Computed values

Formula	Space group	System	Theory	Remark	Result	measured
ZrMoS4	P-6m2	P substituting for S (next to 3 Zr), under -1.6% of biaxial strain in the (0001) plane, 1 in 16	MACE-MPA-0 (machine-learned potential)	doubtful: it includes the strain energy of another functional's geometry	ΔE_sub 1.8 eV	-
hexagonal yttrium sesquioxide	P3̄m1, No. 164	-	HSE06@PBE	-	calculated band gap Eg 6.0 eV	Y2O3 (cubic bixbyite, Ia-3): optical gap = 5.71 eV (powder, diffuse reflectance)
Hf₃ZrO₈	P1, No. 1	-	PBE0@PBE	-	calculated band gap Eg 6.5 eV	-
In2AsSb	P3m1	(11-20) surface, 8.9 Å film	DFT (LDA)	doubtful: it includes the strain energy of another functional's geometry	surface energy γ 0.5 J/m2	-
HfGeSi₄N₈	Pm, No. 6	-	GFN1-xTB (tight binding)	-	incompressibility 155 GPa	-
NbMoN₂	Pmm2, No. 25	Sb atom occupying a Mo lattice site, Sb doping level: 12.5%	DFT-PBEsol	-	density of states N(E) averaged over approximately EF ± 0.4 eV 0.359 states/eV per atom	-
Si₆Sn₃Ge₂C	P3, No. 143	-	DFT-PBEsol	-	maximum phonon frequency at Γ (simulation cell) 655.0 cm-1; energy relative to the composition-weighted average of Si₂SnGe and Si₂SnC in their P31m forms 27.21 meV per atom	-
Co3AlFe2	P-3m1	-	DFT-PBEsol	-	ρ 7.789 g/cm³; nearest-neighbor distance averaged over all atoms 2.430 Å; a 3.982 Å; c 4.899 Å; average distance from Fe to its 8 nearest neighbors 2.438 Å; average distance from Al to its 8 nearest neighbors 2.451 Å	-
ferroelectric sodium nitrite	-	F atom occupying an O lattice site, 1 out of 16	HSE06@PBE	-	calculated widest DOS gap near the Fermi level EF 2.986 eV; calculated HOMO-LUMO gap 2.986 eV; total magnetization of the cell 1 μB; largest local spin magnetic moment μ_spin 0.266 μB	undoped NaNO2 (Imm2): optical gap = 3.22 eV (77 K, optical absorption onset)
cubic cesium hexabromostannate(IV)	-	(111)-oriented surface, 12.5 Å thick film	PET-OMat-S (machine-learned potential)	-	surface energy γ 0.0 J/m2	-
chalcopyrite silver aluminium diselenide(110) slab	-	8.5 Å thick film	DFT-PBEsol	-	ionization energy 5.8 eV	-
chalcopyrite CdGeAs2	I-42d	(110) surface, 16.8 Å film	HSEsol	-	calculated direct gap Eg,dir 1.121 eV	bulk CdGeAs2 (I-42d): band gap = 0.53 eV (0 K)
HfMoN₂	P6̄m2, No. 187	-	DFT-PBE	-	density of states N(E) averaged over approximately EF ± 0.4 eV 0.533 states/eV per atom	-
In5AlSb6	Pmm2	neutral Al-on-In antisite (site 2 of 3), 24-atom cell, from the pure elements	DFT-r2SCAN	-	formation energy 0.0 eV	-
NbWS2Se2	P3m1	Cl substituting for Se (next to 3 Nb), 12.5% Cl	GFN1-xTB (tight binding)	-	density of states N(E) averaged over approximately EF ± 0.4 eV 0.439 states/eV per atom	-
rock-salt BaTe	Fm-3m	-	RPBE+D3	-	calculated band gap Eg 1.6 eV	-